Simulation summary

- Zr2Ti3Al [R-3m]: DFT-PBEsol ΔHf -0.10 eV per atom
- Rh2Co3Ni [C2/m], +1% uniaxial strain along [001]: DFT (LDA) calculated energy gap 0.00 eV
- MoV2TaC4 [R3m]: DFT-r2SCAN ΔHf -0.43 eV per atom
- Pd3In [Pm-3m]: DFT (LDA) (remark: without LO-TO splitting) maximum zone-center phonon frequency (no LO-TO splitting) 213 cm⁻¹
- Mn3ZnC [Pm-3m]: r2SCAN+SOC density of states within about 0.2 eV of the Fermi energy 0.374 states/eV per atom, maximum spin magnetic moment on a single atom 3.402 Bohr magnetons, largest absolute orbital contribution to an atom's magnetic moment 0.002 Bohr magnetons; vs experiment: ordered moment = 1.6 μB (cubic, for Mn, ferromagnetic cubic phase, between 233 K and 380 K)
- BaCaZn2Ag2 [P-3m1]: PET-OMAD-S (machine-learned potential) average volume per atom 24.4 Å³ per atom
- NaCuInGaTe4 [I-4]: DFT-PBEsol lowest q = 0 optical phonon frequency ν_opt (minus sign if imaginary) 29.70 cm⁻¹
- NbMo2 [Cmcm]: SevenNet-l3i5 (machine-learned potential) (remark: without LO-TO splitting) maximum zone-center phonon frequency (no LO-TO splitting) 213 cm⁻¹
- Ca2AuN [R-3m]: WC ΔHf -0.95 eV per atom
- ScZrTaO6 [P42nm], +2.4% biaxial strain in the (001) plane: B1WC calculated energy gap 4.66 eV
- AgTlTe [Cmcm]: MACE-MPA-0 (machine-learned potential) (remark: doubtful: it relaxed to a cell whose proportions differ from the given one's by over 8%; without LO-TO splitting) maximum zone-center phonon frequency (no LO-TO splitting) 95 cm⁻¹
- VMnZn [I4mm]: DFT-PBEsol (remark: without LO-TO splitting) maximum zone-center phonon frequency (no LO-TO splitting) 317 cm⁻¹
- Sn2Ge5Pb [R3m]: optB88-vdW density of states within about 0.2 eV of the Fermi energy 0.175 states/eV per atom
- Ga3AlBP5 [R3m], -2.25% uniaxial strain along [11-20]: r2SCANh average volume per atom 18.3 Å³ per atom
- ordered Ta0.5Nb1.5Au3 [Amm2]: TASK calculated energy gap 0.00 eV
- LiTlZrF6 [P312], -3% biaxial strain in the (0001) plane: DFT-r2SCAN average volume per atom 16.6 Å³ per atom
- 2H-carborundum [P63mc]: DFT-HSE06 calculated energy gap 3.19 eV; vs experiment: band gap = 3.2 eV (2H)
- TiZrSSe3 [P3m1]: HSE06+D3(BJ) bulk elastic modulus 47 GPa
- K2CaZnF6 [Fm-3m]: DFT-r2SCAN average volume per atom 15.1 Å³ per atom
- BaCaY4O8 [F-43m]: r2SCAN+D3(BJ) ΔHf -3.63 eV per atom
- Ti2Se [P63/mmc]: PBEsol+DMFT max. long-lived d moment (PM state) 0.126 Bohr magnetons, max. d-shell μ_inst 1.631 Bohr magnetons, quasiparticle mass enhancement 1.216
- Cr2FeAl [Pmmm], +2.4% biaxial strain in the (001) plane: SCAN+rVV10 (remark: doubtful) net magnetic moment μ 0.37 Bohr magnetons per atom
- Sn2Ge3SiN8 [R3m]: DFT-HSE06 calculated minimum direct energy gap 2.819 eV
- YAu2In [I4/mmm]: DFT-HSE06 average volume per atom 21.0 Å³ per atom; vs experiment: YAu2In (Fm-3m): volume = 20.58 Å³/atom (diffraction)
- Hg3CdSe2Te2 [R3m]: optPBE-vdW ΔHf -0.19 eV per atom
- ordered Ge0.25Si0.75 [R-3]: DFT-r2SCAN (remark: doubtful: the average over energy may be far from the value at the Fermi level itself, and can even change the other way) density of states within about 0.2 eV of the Fermi energy 0.064 states/eV per atom
- CsRbHCl [R3m], +0.8% biaxial strain in the (0001) plane: GW (G0W0 from PBE) calculated energy gap 5.47 eV
- LiMgP [R-3m]: r2SCAN+D3(BJ) harmonic mean of the directional hole effective masses 0.467 m₀
- Ta2MoN3 [R32], -1% uniaxial strain along [0001]: vdW-DF3-opt1 average volume per atom 10.5 Å³ per atom
- NbVS5 [P21/m]: HSE06+D3(BJ) calculated energy gap 0.64 eV
- VWN [P31m]: DFT-PBEsol average volume per atom 11.2 Å³ per atom
- HgScAu2Si2 [P-6m2], +4.5% biaxial strain in the (0001) plane: DFT-PBEsol lowest q = 0 optical phonon frequency ν_opt (minus sign if imaginary) 54.84 cm⁻¹